Computed values

* RuZrSi (Pnma): BEEF-vdW calculated Eg 0.00 eV; vs experiment: RuZrSi (Fe2P type, P-62m): band gap = 0 eV (a metal, no gap)
* W2Hf3Se9Te (P3m1): HSE06 calculated Eg 0.00 eV
* VNb2Mo4 (R3m): PET-OMAD-S (machine-learned potential) elastic stiffness constant C11 281.4 GPa, elastic stiffness constant C12 155.1 GPa, elastic stiffness constant C13 155.5 GPa, elastic stiffness constant C33 323.9 GPa, elastic stiffness constant C44 7.31 GPa
* MnCo2Al (Fm-3m): r2SCAN lattice parameter a 5.662 angstrom, mass density 7.311 g/cm^3, average distance from each atom to its closest neighbor 2.452 angstrom; vs experiment: a = 5.749 Å
* PdZrSc2 (P4/mmm), (001) plane strained biaxially by +0.5%: PBEsol (remark: doubtful: the average over energy may be far from the value at the Fermi level itself, and can even change the other way) density of states within about 0.2 eV of the Fermi energy 1.101 states/eV per atom
* NiCoFe14 (I4/mmm), (001) plane strained biaxially by +2%: PBEsol calculated Eg 0.00 eV
* FeRb3H6 (Fm-3m): LDA bulk modulus B0 27 GPa
* tetragonal indium monotelluride (I4/mcm), (100) plane strained biaxially by -1.6%: r2SCAN (remark: doubtful: the gap is so narrow that the bands may be crossed or inverted) calculated Eg 0.14 eV; vs experiment: unstrained InTe (tetragonal TlSe-type, I4/mcm): band gap = 0.4 eV (77 K, scanning tunnelling spectroscopy)
* ordered HgGeP0.5As1.5 (P1): SevenNet-l3i5 (machine-learned potential) bulk modulus B0 59 GPa
* rock-salt RbF (Fm-3m): vdW-DF-C09 average volume per atom 21.8 Å³/atom; vs experiment: volume = 22.43 Å³/atom (diffraction)
* Ni5AgCu4Bi2 (Cm), on the lattice of Ni5AgCu4Sn2: SOGGA calculated Eg 0.00 eV
* YNi4GaAl2 (R-3m): PBEsol density of states within about 0.2 eV of the Fermi energy 0.425 states/eV per atom, polycrystalline shear modulus in the Voigt-Reuss-Hill approximation 59.26 GPa, polycrystalline Young's modulus (Hill) 154.0 GPa, elastic stiffness constant C11 236.2 GPa, elastic stiffness constant C12 106.7 GPa, elastic stiffness constant C13 83.43 GPa
* Sr2TeBr2 (R-3m): r2SCAN+rVV10 average volume per atom 37.0 Å³/atom
* Ga3Co2Mn (P4/mmm): PBEsol enthalpy of formation -0.27 eV/atom
* BiInSb2S3Te3 (Pm): rev-vdW-DF2 (remark: doubtful: the gap is so narrow that the bands may be inverted) electron effective mass 0.21 m_0
* tungstenite (tungsten disulphide) (P63/mmc), shear strain of +3.6% between the [11-20] and [1-100] directions: rev-vdW-DF2 (remark: doubtful) electron effective mass 0.54 m_0